FeMoTa4 (116) (No. 123) / DFT-r2SCAN / work function Φ 3.9 eV
ZnPtW (No. 216) / DFT-r2SCAN / cell volume per atom 17 Å^3/atom
Ni3Ge2 (P-6m2), interstitial H / DFT-r2SCAN / interstitial hydrogen binding energy -0.26 eV / volume occupied by a single inserted H atom 3.9 Å3 / ΔM_tot of the cell on adding one H atom 0.00 Bohr magnetons
InSbTe3 (P321) / r2SCAN+rVV10 / sliding energy barrier 0.80 meV/Å² / sliding energy barrier (higher value if there are two interlayer gaps) 0.91 meV/Å²
CsYCdSe3 (Cmcm) / r2SCAN+rVV10 / calculated electronic band gap 2.7 eV; vs expt.: optical gap = 2.54 eV (for light along the 11.1 Å axis, at an unstated temperature, by optical absorption, on a single crystal)
Cd2Ag8GdLiGe4Te8Se8 (No. 5) / DFT-HSE06 / calculated electronic band gap 1.0 eV
B2O3 (No. 60) / DFT-r2SCAN / shear modulus μ 171 GPa / tensile modulus 380 GPa; vs expt.: B2O3 (amorphous): shear modulus = 6.9 GPa; B2O3 (amorphous, glass): Young's modulus = 17.4 GPa (ultrasonic)
Cu7Si6O18 (12-32) (No. 146) / DFT-r2SCAN / surface energy γ 0.8 J/m2
K4Ge3Si16B4 (No. 218) / DFT-r2SCAN / magnetic moment 0.0 μB per atom
HgCaRb2F6 (No. 164) / DFT-r2SCAN / formation energy per atom -2.9 eV atom⁻¹
stibioclaudetite (SbAsO3) (P21/c) / r2SCAN+rVV10 / sliding energy barrier 8.26 meV/Å² / sliding energy barrier (higher value if there are two interlayer gaps) 8.26 meV/Å²
In2SrI8 (No. 12) / optB86b-vdW / magnetic moment 0.0 μB per atom
VLi4Rb2SbS8 (No. 111) / r2SCAN+rVV10 / density ρ 2.74 g/cm^3 / signed distance to the hull of all other phases (positive above) 40 meV per atom / crystal binding energy relative to isolated atoms 3.67 eV atom⁻¹
SnCdSe2 (No. 62), neutral V_Cd defect / DFT-r2SCAN / net magnetic moment of the vacancy supercell relative to the pristine supercell 0.00 Bohr magnetons
Sn4Ni7MgO16 (10-11) (No. 166) / DFT-r2SCAN / surface energy γ 1.5 J/m2
In4GaO6(PO4) (P-1) / DFT-r2SCAN / shear modulus μ 48 GPa / tensile modulus 125 GPa